{"compound": "MgSnP2", "space_group": "I-42d", "system": "uniaxial [110] strain of +1.2%", "method": "PBEsol", "total energy per atom referenced to zero strain [meV/atom]": 0.729, "uniaxial tensile stress (negative in compression) [GPa]": 0.781}
{"compound": "ordered In0.5Al0.5P", "space_group": "P-4m2", "method": "r2SCAN", "atomic volume [Å³/atom]": 23.0}
{"compound": "CaSrF2", "space_group": "R-3m", "method": "r²SCAN+rVV10", "DOS near E_F (about ±0.2 eV) [states/eV per atom]": 0.425, "⟨v_F⟩ [10⁵ m/s]": 2.311}
{"compound": "RuIr3", "space_group": "Pmmm", "method": "PBEsol", "remark": "without LO-TO splitting", "ω_max(Γ) [1/cm]": 215}
{"compound": "Rb2NaAgTiSe4", "space_group": "C222", "method": "PET-MAD-S 1.6 (machine-learned potential)", "highest Γ-point phonon frequency of the simulation cell [1/cm]": 323.2}
{"compound": "Cs2InScS4", "space_group": "P-3m1", "method": "HSE06", "calculated min. direct gap [eV]": 3.100, "arithmetic mean of the Voigt and Reuss shear moduli [GPa]": 25.77, "Hill-averaged Young's modulus [GPa]": 65.57, "elastic stiffness coefficient c11 [GPa]": 82.99, "elastic stiffness coefficient c12 [GPa]": 33.65, "elastic stiffness coefficient c13 [GPa]": 25.27}
{"compound": "CuBC4N4", "space_group": "P-43m", "system": "(001) biaxial strain, ε = -2.4%", "method": "PBEsol+DMFT", "maximum long-time d-shell magnetic moment in the paramagnetic phase [μB]": 0.000, "max. instantaneous d moment [μB]": 0.351}
{"compound": "ZrSn2SSe5", "space_group": "P3m1", "system": "in the TiSn2SSe5 lattice", "method": "HSEsol", "calculated electronic band gap [eV]": 0.69}
{"compound": "Ag2CaPbBr6", "space_group": "R3", "method": "HSE06", "enthalpy of formation [eV per atom]": -1.20}
{"compound": "wurtzite GaSb", "space_group": "P63mc", "method": "r²SCAN+rVV10", "remark": "doubtful: it includes the strain energy of another functional's geometry", "ΔE relative to the ZB phase [meV/atom]": 13.53}
{"compound": "InAlPAs", "space_group": "P3m1", "system": "ε = -4.5% along [1-100], all other strain components zero", "method": "N12", "total energy per atom referenced to zero strain [meV/atom]": 19.91, "uniaxial tensile stress (negative in compression) [GPa]": -6.047}
{"compound": "Au2RuBr6", "space_group": "R-3", "method": "HSE06", "remark": "doubtful: it includes the strain energy of another functional's geometry", "enthalpy of formation [eV per atom]": -0.21}
{"compound": "Ca3AsIBr2", "space_group": "P4/mmm", "method": "PBEsol", "elastic stiffness coefficient c13 [GPa]": 11.95, "elastic stiffness coefficient c33 [GPa]": 91.77, "elastic stiffness coefficient c44 [GPa]": 17.07, "ν_H": 0.238, "aggregate compressional wave velocity V_P [km s⁻¹]": 4.190, "S-wave velocity of the polycrystalline material [km s⁻¹]": 2.457}
{"compound": "MgLaNi2Sb2", "space_group": "P-3m1", "system": "on the lattice of MgLaNi2As2", "method": "LDA", "DOS near E_F (about ±0.2 eV) [states/eV per atom]": 0.452}
{"compound": "ScTiFe4", "space_group": "F-43m", "method": "BEEF-vdW", "remark": "doubtful", "DOS near E_F (about ±0.2 eV) [states/eV per atom]": 0.702, "spin polarization P close to the Fermi level [%]": 8.86, "largest atomic spin magnetic moment [μB]": 2.000}
{"compound": "ZnSnP2", "space_group": "P-4m2", "system": "(001) biaxial strain, ε = +1.6%", "method": "SCAN", "atomic volume [Å³/atom]": 22.8}
{"compound": "AgGaSe2O8", "space_group": "C2/m", "method": "r2SCAN", "remark": "doubtful: two programs disagree under PBEsol", "calculated electronic band gap [eV]": 1.83}
{"compound": "Mg2Zn2S3Se", "space_group": "Pm", "system": "ε = +1.6% along [010], all other strain components zero", "method": "r2SCAN", "total energy per atom referenced to zero strain [meV/atom]": 1.743, "uniaxial tensile stress (negative in compression) [GPa]": 1.571}
{"compound": "V3Mo5", "space_group": "P4/mmm", "system": "-1% biaxial strain in the (001) plane", "method": "PBEsol", "remark": "without LO-TO splitting", "ω_max(Γ) [1/cm]": 308}
{"compound": "YAlGe", "space_group": "P21/m", "method": "PBEsol", "DOS near E_F (about ±0.4 eV) [states/eV per atom]": 0.305, "highest Γ-point phonon frequency of the simulation cell [1/cm]": 311.2}
{"compound": "Li2MgI4", "space_group": "Cmmm", "system": "in the Li2CdI4 lattice", "method": "HISS+SOC", "calculated electronic band gap [eV]": 4.44}
{"compound": "MgZrIrIn", "space_group": "F-43m", "system": "(001) biaxial strain, ε = +1.5%", "method": "HLE17", "calculated electronic band gap [eV]": 0.38}
{"compound": "HgSnBiAs", "space_group": "I212121", "method": "optB86b-vdW", "remark": "doubtful: it includes the strain energy of another functional's geometry", "enthalpy of formation [eV per atom]": 0.13}
{"compound": "MnPtBr6", "space_group": "R-3", "method": "r2SCAN", "atomic volume [Å³/atom]": 26.5}
{"compound": "Al2BPAs2", "space_group": "P3m1", "system": "under 6 GPa", "method": "r2SCAN", "remark": "without LO-TO splitting", "ω_max(Γ) [1/cm]": 683}
{"compound": "Ga2NAs", "space_group": "P-4m2", "method": "LDA", "atomic volume [Å³/atom]": 15.9}
{"compound": "Ruddlesden-Popper Ba2ZrO4", "space_group": "I4/mmm", "system": "under 6 GPa", "method": "SOGGA", "atomic volume [Å³/atom]": 15.7, "lab value": "Ba2ZrO4 (I4/mmm) at ambient pressure: volume = 17.16 Å³/atom (diffraction)"}
{"compound": "IrAg2CuAl4", "space_group": "P3m1", "system": "uniaxial [11-20] strain of +0.8%", "method": "HSE06", "calculated electronic band gap [eV]": 0.00}
{"compound": "Ta4ZrTi3Si4", "space_group": "C2/m", "method": "PBEsol", "remark": "doubtful: it relaxed to a cell whose proportions differ from the given one's by over 8%", "enthalpy of formation [eV per atom]": -0.56}
{"compound": "RbKPdBr4", "space_group": "Pmmm", "method": "r²SCANh", "calculated electronic band gap [eV]": 2.32}
{"compound": "Mo2O3", "space_group": "R-3c", "system": "ε = +1.5% along [11-20], all other strain components zero", "method": "PBEsol", "lowest Γ-point phonon frequency excluding acoustic modes (imaginary reported as negative) [1/cm]": 238.4}
{"compound": "Mg4Mn4Si3Ge", "space_group": "I4mm", "system": "uniaxial [110] strain of +1%", "method": "PBEsol", "remark": "not the ground state; without LO-TO splitting", "ω_max(Γ) [1/cm]": 376}